formula, symmetry, case, experimental value, theory, remark, result
TiAl3, Pmm2, -, TiAl3 (I4/mmm): formation enthalpy -34 kcal/mol, DFT (LDA), -, formation energy -0.27 eV per atom
ordered InSe0.75S0.25, P3m1, -, -, DFT (r2SCAN), -, mean electron effective mass 0.12 electron masses
TiTa2NbC4, P2/m, -, -, DFT (LDA), -, density of states within about 0.2 eV of the Fermi level 0.329 states/eV per atom
layered LiNiO2, -, (0001) plane strained biaxially by +1.2%, -, DFT-PBE, -, "density of states within about 0.2 eV of the Fermi level 0.587 states/eV per atom; mean Fermi velocity 1.595 10⁵ m/s; spin polarisation near the Fermi level 100 %; largest spin moment on one atom 0.789 μB; energy relative to the unstrained cell 2.453 meV/atom; mean in-plane stress, positive in tension 3.801 GPa"
ordered Ba0.5Sr0.5O2, I422, -, -, DFT-PBEsol, -, lowest optical phonon at the zone centre (negative if imaginary) 93.62 cm⁻¹
Pt5Rh3, I4/mmm, -, -, PET-OMat-S (machine-learned potential), -, volume 15.0 Å³ per atom
Sr2RuTaO6, P4/mmm, +0.8% biaxial strain in the (001) plane, -, SCAN, -, theoretical band gap 0.00 eV
double perovskite Ba2YNbO6, -, (110) plane strained biaxially by -1.5%, unstrained Ba2YNbO6 (Fm-3m): density 6.11 g/cm³, DFT-PBE, -, density 6.082 g/cm³; mean distance to the nearest neighbour 2.209 Å; shortest distance from Ba to its first shell of neighbours 2.960 Å; longest distance from Ba to its first shell of neighbours 3.043 Å; strain normal to the (110) plane 1.125 %
Lu4PtCd, F-43m, -, -, WC, doubtful: it includes the strain energy of another functional's geometry, formation energy -0.62 eV per atom
YInN2, P3m1, -, -, DFT-PBE, -, lowest optical phonon at the zone centre (negative if imaginary) 99.87 cm⁻¹
SnSiO4, F-43m, -, -, HSE06@PBE, -, theoretical smallest direct gap 4.939 eV
Sc2AgTiN4, P-6m2, (0001) plane strained biaxially by -0.5%, -, PET-OMAD-S (machine-learned potential), -, volume 12.6 Å³ per atom
delafossite AgInO2, R-3m, -, volume 14.63 Å³/atom (diffraction), MACE-MPA-0+D3(BJ) (machine-learned potential), -, volume 15.1 Å³ per atom
RuFeTe4, P2/m, [010] axis strained uniaxially by +1%, -, MACE-MPA-0 (machine-learned potential), -, lowest optical phonon at the zone centre (negative if imaginary) 91.79 cm⁻¹
Ga6Al2NAs7, P3m1, -, -, MACE-MPA-0 (machine-learned potential), -, formation energy -0.32 eV per atom
ordered Mg0.5Zn0.5O, P-4m2, (001) plane strained biaxially by -1%, -, DFT-PBE, -, "energy relative to the unstrained cell 0.854 meV/atom; mean in-plane stress, positive in tension -1.052 GPa"
rutile NiF2, P42/mnm, +1.6% uniaxial strain along [110], unstrained NiF2 (P42/mnm): volume 11.12 Å³/atom (diffraction), PET-OMat-S (machine-learned potential), -, volume 11.6 Å³ per atom
Cs3TaO8, I-42m, -, -, HSE06@PBE, -, theoretical band gap 5.59 eV
Ge2STe, R-3m, -, -, PET-OMat-S (machine-learned potential), -, volume 23.4 Å³ per atom
Y2ScInN4, R3m, -, -, DFT-PBEsol, -, hole mass (harmonic mean over directions) 0.422 m_e
bulk Janus 3R-MoSSe, -, -, -, PET-OMAD-S+D3(BJ) (machine-learned potential), -, volume 17.3 Å³ per atom
Cu2ZnSnS4, I-42m, -, "Cu2ZnSnS4 (I-4): volume 20.02 Å³/atom (293 K, diffraction)", DFT-PBE, -, volume 20.5 Å³ per atom
ordered In0.6Al0.4Sb, Imm2, with the lattice vectors of Ga3Al2Sb5, -, DFT (r2SCAN), -, theoretical band gap 1.05 eV
Sr2HfRuO6, P4/mmm, "-2.4% biaxial strain in the (100) plane, other dimensions held", -, DFT-PBE, doubtful, density of states within about 0.2 eV of the Fermi level 0.382 states/eV per atom; spin polarisation near the Fermi level -3.89 %; largest spin moment on one atom 0.550 μB; energy relative to the unstrained cell 23.36 meV/atom